{"compound": "Cd₅ZnSSe₅", "space_group": "Pm, no. 6", "method": "SevenNet-l3i5 (machine-learned potential)", "G_H [GPa]": 15.19, "Young's modulus (Voigt–Reuss–Hill average) [GPa]": 41.14, "Hill-averaged Poisson ratio": 0.354, "longitudinal acoustic velocity (polycrystalline average) [km/s]": 3.600, "S-wave velocity of the polycrystalline material [km/s]": 1.712, "Debye temperature Θ_D from the average sound velocity [K]": 188.5}
{"compound": "CdI₂", "system": "two-dimensional (2D) nanosheet", "method": "DFT-LDA", "remark": "doubtful", "directional harmonic mean hole mass ⟨1/m_h*⟩⁻¹ [mₑ]": 0.649}
{"compound": "MgPt₃N₃F₃", "space_group": "Pm, no. 6", "system": "-3% (001) biaxial strain, out-of-plane dimension fixed", "method": "DFT-LDA", "DOS near E_F (about ±0.2 eV) [states/eV per atom]": 0.302, "E_strain [meV/atom]": 31.99, "average in-plane normal stress (+ tensile, − compressive) [GPa]": -12.65}
{"compound": "ordered Mg₀.₆Cd₀.₄O", "space_group": "Immm, no. 71", "system": "(001)-plane biaxial strain: +2%", "method": "PBE0+D3(BJ)", "remark": "doubtful: the step to a band edge, which was taken from another method's bands, may not hold here", "calculated band-gap energy [eV]": 3.54}
{"compound": "WHfS₃Te", "space_group": "P3m1, no. 156", "system": "external pressure of 0.5 GPa", "method": "DFT-LDA", "DOS near E_F (about ±0.2 eV) [states/eV per atom]": 0.433}
{"compound": "HfPtS4", "space_group": "P2/m", "method": "TASK", "electron effective mass [mₑ]": 0.47}
{"compound": "AlTaO4", "space_group": "Pbcn", "system": "-1.6% biaxial strain in the (010) plane", "method": "DFT (PBEsol)", "remark": "without LO-TO splitting", "highest-frequency Γ mode without LO–TO splitting [cm-1]": 875}
{"compound": "ordered Zr₀.₇₅Ti₀.₂₅Si", "space_group": "Pm, no. 6", "method": "DFT (PBEsol)", "lattice parameter along the a axis [Å]": 5.215, "cell parameter along the b axis [Å]": 3.737, "c-axis lattice parameter [Å]": 6.841, "calculated density [g cm⁻³]": 5.405, "nearest-neighbor distance averaged over all atoms [Å]": 2.560, "∠(a, c) of the conventional cell [deg]": 90.60}
{"compound": "In₂GaAs₃", "space_group": "Imm2, no. 44", "method": "DFT (r2SCAN)", "calculated minimum vertical band gap [eV]": 0.267}
{"compound": "ilmenite-type ZnTiO₃", "space_group": "R3̄, no. 148", "system": "+0.8% uniaxial deformation along [112̄0]", "method": "PET-MAD-S 1.6 (machine-learned potential)", "atomic volume [Å^3/atom]": 10.3}
{"compound": "CaBGeN", "space_group": "P4/nmm, no. 129", "method": "optB88-vdW", "calculated band-gap energy [eV]": 0.00}
{"compound": "B2 CoGa", "space_group": "Pm-3m", "experiment": "volume = 11.92 Å³/atom (diffraction)", "method": "DFT (PBEsol)", "atomic volume [Å^3/atom]": 11.6}
{"compound": "Mn₃Si", "space_group": "Fm3̄m, no. 225", "experiment": "formation enthalpy = -103 kJ/mol (298 K)", "method": "PET-OMat-S (machine-learned potential)", "enthalpy of formation [eV atom⁻¹]": -0.38}
{"compound": "Mg₂GeO₄", "space_group": "P3̄m1, no. 164", "system": "(0001)-plane biaxial strain: +0.5%", "method": "MACE-MPA-0 (machine-learned potential)", "E_strain [meV/atom]": 0.365, "average in-plane normal stress (+ tensile, − compressive) [GPa]": 1.022}
{"compound": "Ti₃Co₃Ge₂Si", "space_group": "P6̄, no. 174", "system": "+1.2% uniaxial deformation along [11̄00]", "method": "DFT (r2SCAN)", "average lateral strain [%]": -0.362}
{"compound": "zinc-blende Sn₀.₅Ge₀.₅", "system": "(001)-plane biaxial strain: -3%", "method": "GFN1-xTB (tight binding)", "remark": "without LO-TO splitting", "highest-frequency Γ mode without LO–TO splitting [cm-1]": 240}
{"compound": "FeGa₃", "space_group": "P4₂/mnm, no. 136", "system": "(001)-plane biaxial strain: +2.4%", "method": "DFT (r2SCAN)", "calculated minimum vertical band gap [eV]": 0.898}
{"compound": "perovskite RbFeF₃", "method": "PET-OMat-S (machine-learned potential)", "remark": "not the ground state", "K_0 [GPa]": 63}
{"compound": "Cd₂Zn₂S₃Se", "space_group": "Pm, no. 6", "method": "PBE+D3", "directional harmonic mean hole mass ⟨1/m_h*⟩⁻¹ [mₑ]": 0.338}
{"compound": "CdTi2SnO6", "space_group": "R3", "method": "DFT (PBEsol)", "directional harmonic mean hole mass ⟨1/m_h*⟩⁻¹ [mₑ]": 2.779}
{"compound": "Mn₃AlC", "space_group": "Pm3̄m, no. 221", "system": "ferromagnetic", "method": "rSCAN", "remark": "doubtful: it includes the strain energy of another functional's geometry", "enthalpy of formation [eV atom⁻¹]": -0.13}
{"compound": "ThSn₃", "space_group": "Pm3̄m, no. 221", "system": "fixed ThRh₃ cell", "method": "DFT (r2SCAN)", "longitudinal acoustic velocity (polycrystalline average) [km/s]": 6.575, "S-wave velocity of the polycrystalline material [km/s]": 3.406, "Debye temperature Θ_D from the average sound velocity [K]": 439.2}
{"compound": "ZrTiSe3Te", "system": "sheet", "method": "DFT (PBEsol)", "remark": "doubtful", "E_vac − E_F [eV]": 5.10}
{"compound": "ZrS2", "system": "sheet, on the lattice of SnS2", "method": "HSE06@PBE", "calculated band-gap energy [eV]": 2.09}
{"compound": "HfSnSeS₃", "system": "two-dimensional (2D) nanosheet", "method": "DFT (PBE)", "lattice parameter along the a axis [Å]": 7.390, "cell parameter along the b axis [Å]": 13.05, "nearest-neighbor distance averaged over all atoms [Å]": 2.584, "distance between the outermost atomic planes [Å]": 3.272, "smallest first-neighbour distance of tin [Å]": 2.581, "maximum distance from Sn to its first-shell neighbors [Å]": 2.683}
{"compound": "ZrSnS₂Se₂", "space_group": "Pm, no. 6", "method": "PBE+D3(BJ)", "calculated density [g cm⁻³]": 4.974, "nearest-neighbor distance averaged over all atoms [Å]": 2.584, "lattice parameter along the a axis [Å]": 5.939, "cell parameter along the b axis [Å]": 3.693, "c-axis lattice parameter [Å]": 6.578, "∠(a, c) of the conventional cell [deg]": 91.29}
{"compound": "wurtzite SiGe", "space_group": "P63mc", "system": "+1.2% uniaxial strain along [11-20]", "method": "BLYP", "atomic volume [Å^3/atom]": 23.4}
{"compound": "Mg₂AsBr", "space_group": "R3̄m, no. 166", "system": "(101̄0)-plane biaxial strain: +0.5%", "method": "PET-OMAD-S (machine-learned potential)", "atomic volume [Å^3/atom]": 22.6}
{"compound": "MoTe₂", "space_group": "Pa3̄, no. 205", "method": "LDA (VWN)", "remark": "doubtful: it includes the strain energy of another functional's geometry", "E − E(P21/m) [meV/atom]": 410.4}
{"compound": "MnRhAsBi", "space_group": "P3m1, no. 156", "method": "PET-OMat-S (machine-learned potential)", "atomic volume [Å^3/atom]": 19.6}
{"compound": "CuGaSiO₄", "space_group": "Cc, no. 9", "method": "optB88-vdW", "electron effective mass [mₑ]": 1.40}
{"compound": "Y₃CdAlS₇", "space_group": "P6₃, no. 173", "method": "DFT (PBEsol)", "atomic volume [Å^3/atom]": 20.4}